Calculated properties

In₃Al₃As₂Sb₄ (Cm) (+1.5% [001] uniaxial strain) was studied in SevenNet-0 (machine-learned potential), where its E_strain equals 0.948 meV per atom and its uniaxial stress (tension positive) equals 0.652 GPa.
Within rigid-ion Morse (force field), MgZn₇O₈ (C2/m) is found to have a volume of 9.1 A^3/atom.
CuAl2-type CrSb₂ (I4/mcm) (magnetic moments reversed on every other (100) plane) was studied in MS2 (remark: doubtful: it includes the strain energy of another functional's geometry), where its energy relative to the FM-initialized state equals 69.92 meV per Cr atom.
TiSnO₄ (Pnc2) (-2.4% strain along [010], no Poisson relaxation) was studied in PBEsol, where its calculated smallest direct gap equals 2.906 eV.
SrTi₂ZrO₆ (P4/mmm) was studied in MACE-MPA-0 (machine-learned potential), where its lowest zone-center optical phonon frequency (negative if imaginary) equals -155.3 cm-1.
La₂RuScO₆ (Fm3̄m) was studied in LDA, where its ΔH_f equals -3.14 eV atom⁻¹.
In₂GaAs₃ (P3m1) was studied in PET-OMAD-S (machine-learned potential), where its ΔH_f equals -0.21 eV atom⁻¹.
Within HSE06@PBE, a 2D sheet of WMoS₂Se₂ is found to have an ionisation energy of 5.62 eV.
Within PBEsol, Cu₃In₂AlO₆ (C2/m) ((010)-plane biaxial strain: +4.5%, cell clamped out of plane) is found to have a mean nearest-neighbour distance of 1.980 Å, a shortest bond length from In to its first coordination sphere of 2.202 Å and a largest In–ligand distance in the first coordination shell of 2.269 Å.
Within PBEsol, defect chalcopyrite HgGa2Se4 (I-4) (-1.5% uniaxial strain along [001]) is found to have a calculated smallest direct gap of 0.921 eV. As measured, unstrained HgGa2Se4 (thiogallate, I-4) has a smallest direct gap of 1.95 eV (300 K, optical).
Within HSE06, LaLuY2O6 (Pm) (-3% uniaxial strain along [010], other dimensions held) is found to have a calculated energy gap of 5.41 eV.
Nb2WMoSe8 (Imm2) was studied in LDA (remark: doubtful: it includes the strain energy of another functional's geometry), where its ΔH_f equals -0.74 eV atom⁻¹.
Within MACE-MPA-0 (machine-learned potential), BaTiO3 (Amm2) (+3.6% biaxial strain in the (001) plane) is found to have an E_strain of 29.24 meV per atom and an average of the two in-plane principal stresses (tension taken as positive) of 8.872 GPa.
tetragonal perovskite PbTiO₃ (pressurized to 4 GPa) was studied in r²SCAN, where its harmonic average of the effective mass of holes over crystal directions equals 0.476 m0.
defect chalcopyrite CdIn₂Se₄ was studied in PBE+D3(BJ), where its ΔH_f equals -0.55 eV atom⁻¹.
Within PBE, rutile GeO₂ (P4₂/mnm) (pressurized to 10 GPa) is found to have a lowest zone-center optical phonon frequency (negative if imaginary) of 131.6 cm-1, an average high-frequency dielectric constant of 4.368, a static refractive index n(0) averaged over directions of 2.090 and a n_e − n_o of 0.079. When GeO2 (P42/mnm) at ambient pressure is measured, the electronic permittivity is 4.4 (along c). When GeO2 (hexagonal, P3121) at ambient pressure is measured, the size of the birefringence is 0.04. When GeO2 (tetragonal, rutile, P42/mnm) at ambient pressure is measured, the refractive index is 2.05.
CsAlCrO₄ (Imm2) was studied in PBE+U, where its net spin moment equals 0.00 μB/atom.
Within rev-vdW-DF2, Ta₂Si₄C₃Ge₃ (P3m1) is found to have a volume of 14.5 A^3/atom.
Within PBEsol, y-Y₂Si₂O₇ (-2% [100] uniaxial strain) is found to have a largest O–ligand distance in the first coordination shell of 1.688 Å and a mean transverse normal strain of 0.620 %.
Mn₂Ag₄GaSn (R3̄m) was studied in PBE, where its net spin moment equals 1.03 μB/atom.
zinc-blende AlP (F-43m) was studied in HSE06@PBE, where its calculated smallest direct gap equals 4.146 eV. In experiments on it, the smallest direct gap is 3.63 eV (zincblende, at zone centre, extrapolated to 0 K).
Ge₂Ga₂Te₅ (P3̄m1) was studied in LDA (remark: doubtful), where its near-Fermi-level density of states (DOS, window half-width ≈ 0.2 eV) equals 0.381 states/eV per atom.
HfNbN₂ (P6̄m2) (cell parameters taken from HfZrN₂) was studied in SCAN (remark: doubtful), where its Fermi-surface average of v_F equals 4.228 10⁵ m/s.
rock-salt KF (pressurized to 8 GPa) was studied in PET-MAD-S 1.6 (machine-learned potential), where its volume equals 16.1 A^3/atom. Experiment gives KF (Fm-3m) at ambient pressure a volume of 19.11 Å³/atom (diffraction).